First-principles data

orthorhombic LiO8S2Y in Amm2, orthorhombic (at 10 GPa) was studied in LDA, where its a equals 6.368 Å, its b-axis length equals 6.493 Å, its lattice constant c equals 5.903 Å, its crystallographic density Dx equals 3.917 g/cm3, its average nearest-neighbor distance ⟨dNN⟩ equals 1.570 Å and its smallest first-neighbour distance of oxygen equals 1.447 Å. Within PBEsol, cubic zinc(II) sulfate (ZnSO4) in F-43m, cubic is found to have an a of 7.800 Å, a crystallographic density Dx of 2.260 g/cm3 and an average nearest-neighbor distance ⟨dNN⟩ of 1.545 Å. In experiments on ZnSO4 (Pnma), the density is 3.8 g/cm³. Within PBE+D3(BJ), rhombohedral InSbSe2Te in R3m, rhombohedral is found to have an a of 4.119 Å, a lattice constant c of 28.04 Å, a crystallographic density Dx of 6.314 g/cm3 and an average nearest-neighbor distance ⟨dNN⟩ of 2.854 Å. Within PBE, RhCu in Pmma is found to have an a of 4.341 Å, a b-axis length of 2.687 Å, a lattice constant c of 4.556 Å, a crystallographic density Dx of 10.40 g/cm3, an average nearest-neighbor distance ⟨dNN⟩ of 2.605 Å and a smallest first-neighbour distance of copper of 2.597 Å. Within PBEsol, monoclinic HfN6Zr5 in Cm, monoclinic (-0.8% biaxial strain in the (001) plane) is found to have an a of 12.06 Å, a b-axis length of 3.132 Å, a lattice constant c of 7.750 Å, a crystallographic density Dx of 8.572 g/cm3, an average nearest-neighbor distance ⟨dNN⟩ of 2.250 Å and a smallest first-neighbour distance of zirconium of 2.253 Å. Within PBEsol, cubic ordered Sn0.25Si0.75C in P-43m, cubic (at 4 GPa) is found to have an a of 4.494 Å, a crystallographic density Dx of 4.594 g/cm3, an average nearest-neighbor distance ⟨dNN⟩ of 1.926 Å, a smallest first-neighbour distance of silicon of 1.902 Å, a longest Si bond length in the first coordination shell of 1.902 Å and a dilatation ΔV/V of -1.936 %. monoclinic Li3Ni2O6V in C2/m, monoclinic was studied in PBE+U, where its a equals 12.71 Å, its b-axis length equals 2.926 Å, its lattice constant c equals 6.038 Å and its cell angle beta (conventional cell) equals 103.3 deg. Within PBE+D3(BJ), trigonal ordered GaTe0.25Se0.75 in P3m1, trigonal (-1.2% uniaxial strain along [11-20]) is found to have an a of 3.854 Å, a lattice constant c of 16.16 Å, a crystallographic density Dx of 5.181 g/cm3, an average nearest-neighbor distance ⟨dNN⟩ of 2.488 Å, a smallest first-neighbour distance of gallium of 2.443 Å and a longest Ga bond length in the first coordination shell of 2.620 Å. Within PBE, L10 FeNi in P4/mmm, tetragonal (-1% biaxial strain in the (001) plane) is found to have an a of 2.492 Å, a lattice constant c of 3.620 Å, a crystallographic density Dx of 8.458 g/cm3, an average nearest-neighbor distance ⟨dNN⟩ of 2.492 Å, a smallest first-neighbour distance of nickel of 2.492 Å and a longest Ni bond length in the first coordination shell of 2.526 Å. In the lab, unstrained FeNi (P4/mmm) shows a = 2.533, c = 3.582 Å (diffraction). In the lab, unstrained FeNi (tetrataenite, P4/mmm) shows a density of 8.275 g/cm³ (calculated from cell). Within r2SCAN, cubic calcium metastannate (at 1.5 GPa) is found to have an a of 4.012 Å, a crystallographic density Dx of 5.317 g/cm3, an average nearest-neighbor distance ⟨dNN⟩ of 2.172 Å and an average of the 6 shortest interatomic distances from the Sn site of 2.006 Å. When CaSnO3 (Pm-3m) at ambient pressure is measured, a = 3.8 Å (diffraction). When CaSnO3 (perovskite type, Pnma) at ambient pressure is measured, the density is 5.572 g/cm³ (X-ray cell volume). Within PBEsol, cubic praseodymium(III) nitride (PrN) in Fm-3m, cubic is found to have an a of 4.975 Å, a crystallographic density Dx of 8.355 g/cm3, an average nearest-neighbor distance ⟨dNN⟩ of 2.488 Å, a smallest first-neighbour distance of praseodymium of 2.488 Å and a longest Pr bond length in the first coordination shell of 2.488 Å. Experiment gives it a = 5.155 Å (NaCl type) and a density of 7.49 g/cm³ (cubic, theoretical density). Within PBE, tetragonal sodium tetrahydroaluminate (NaAlH4) in I4_1/a, tetragonal (-4.5% biaxial strain in the (001) plane) is found to have an a of 4.773 Å, a lattice constant c of 11.47 Å, a crystallographic density Dx of 1.373 g/cm3, an average nearest-neighbor distance ⟨dNN⟩ of 1.739 Å, a smallest first-neighbour distance of aluminum of 1.632 Å and a longest Al bond length in the first coordination shell of 1.632 Å. As measured, unstrained NaAlH4 (scheelite type, I41/a) has a = 5.024, c = 11.353 Å. As measured, unstrained NaAlH4 (tetragonal, I41/a) has a density of 1.28 g/cm³. trigonal AlAsB2P2 in P3m1, trigonal (+2.4% uniaxial strain along [0001]) was studied in PBE, where its a equals 3.472 Å, its lattice constant c equals 8.985 Å, its crystallographic density Dx equals 3.283 g/cm3, its average nearest-neighbor distance ⟨dNN⟩ equals 2.066 Å, its smallest first-neighbour distance of phosphorus equals 1.988 Å and its longest P bond length in the first coordination shell equals 2.104 Å. Within PBEsol, orthorhombic ordered Hf0.25Zr0.25Ti0.5O2 in Pmm2, orthorhombic is found to have an a of 3.874 Å, a b-axis length of 3.889 Å, a lattice constant c of 10.10 Å, a crystallographic density Dx of 5.386 g/cm3, an average nearest-neighbor distance ⟨dNN⟩ of 1.978 Å and a smallest first-neighbour distance of zirconium of 2.020 Å. Within PBE, orthorhombic InMo2Te8Zr2 in Imm2, orthorhombic (-0.5% biaxial strain in the (001) plane) is found to have an a of 7.775 Å, a b-axis length of 8.307 Å, a lattice constant c of 11.62 Å, a crystallographic density Dx of 6.682 g/cm3, an average nearest-neighbor distance ⟨dNN⟩ of 2.764 Å and a smallest first-neighbour distance of molybdenum of 2.697 Å. Within PBE, cubic LaFeO3 in Pm-3m (at 4 GPa) is found to have an a of 3.832 Å, a crystallographic density Dx of 7.165 g/cm3, an average nearest-neighbor distance ⟨dNN⟩ of 2.075 Å, a smallest first-neighbour distance of iron of 1.916 Å, a longest Fe bond length in the first coordination shell of 1.916 Å and a dilatation ΔV/V of -2.847 %. In the lab, LaFeO3 (orthorhombic perovskite, Pbnm, Pnma) at ambient pressure shows a density of 6.705 g/cm³ (powder, XRD Rietveld refinement).